DFT (r2SCAN) predicts that BaPd2Se3 (P41212) has an average volume per atom of 27.1 Å³ per atom.
DFT (r2SCAN) gives tetragonal Sm3Y2Pt2Pb (I-42m, No. 121) an average volume per atom of 26.9 Å³ per atom.
DFT (r2SCAN) gives triclinic Pd13Ge2 (P-1, No. 2) an average volume per atom of 14.9 Å³ per atom.
r2SCAN+rVV10 gives tetragonal Ca4As2O (I-42d, No. 122) an average volume per atom of 28.4 Å³ per atom.
revTPSS gives CsRuPtGe2 (I-4m2) an average volume per atom of 24.6 Å³ per atom.
DFT (r2SCAN) gives triclinic V12O19 (P-1, No. 2) an average volume per atom of 10.1 Å³ per atom.
DFT (r2SCAN) predicts that tetragonal Sr2NiSbO6 (I4/m, No. 87) has an average volume per atom of 12.1 Å³ per atom.
r2SCAN+rVV10 gives Rb3TlBi4Se8 (R-3m) an average volume per atom of 31.2 Å³ per atom.
r2SCAN+D4 predicts that monoclinic Mo3S7Br4 (C2/m, No. 12) has an average volume per atom of 27.9 Å³ per atom.
DFT (r2SCAN) predicts that cubic Sc3Co4Al8 (Fm-3m, No. 225) has an average volume per atom of 14.5 Å³ per atom.
DFT (PBEsol) gives tetragonal MoSn3 (P42/mnm, No. 136) an average volume per atom of 23.5 Å³ per atom.
r2SCAN+rVV10 gives trigonal BaSe3S4 (P3, No. 143) an average volume per atom of 27.7 Å³ per atom.
DFT (r2SCAN) predicts that Ba2SiS4 (Pnma) has an average volume per atom of 26.5 Å³ per atom.
r2SCAN+rVV10 gives LiHg2InS4 (I-4) an average volume per atom of 23.9 Å³ per atom.
r2SCAN+rVV10 gives monoclinic Cs6Zn2O5 (Cm, No. 8) an average volume per atom of 24.9 Å³ per atom.
DFT (r2SCAN) gives tetragonal Nb18N19 (P-4m2, No. 115) an average volume per atom of 10.8 Å³ per atom.
Experiment gives ZnSb2O6 (P42/mnm) a volume of 11.19 Å³/atom (diffraction). hybrid DFT (HSE06) gives tetragonal ZnSb2O6 (P42/mnm, No. 136) an average volume per atom of 11.3 Å³ per atom.
DFT (r2SCAN) predicts that trigonal Ni2Ir5Pt2 (P-3m1, No. 164) has an average volume per atom of 13.8 Å³ per atom.
r2SCAN+rVV10 predicts that tetragonal Hg5Cd5Te2Se2S6 (I-4, No. 82) has an average volume per atom of 27.5 Å³ per atom.
r2SCAN+rVV10 predicts that monoclinic B7O2N5F2 (P21/m, No. 11) has an average volume per atom of 9.8 Å³ per atom.
As measured, TaMoN (P4/nmm) has a volume of 12.34 Å³/atom (diffraction). rev-vdW-DF2 predicts that tetragonal TaMoN (P4/nmm, No. 129) has an average volume per atom of 12.3 Å³ per atom.
r2SCAN+rVV10 gives tetragonal KTh2O2Te2Cl (P4/nmm, No. 129) an average volume per atom of 24.8 Å³ per atom.
DFT (r2SCAN) gives triclinic BiHf8Zr7O32 (P1, No. 1) an average volume per atom of 11.8 Å³ per atom.
hybrid DFT (HSE06) gives K2SrSnO4 (I-4) an average volume per atom of 20.9 Å³ per atom.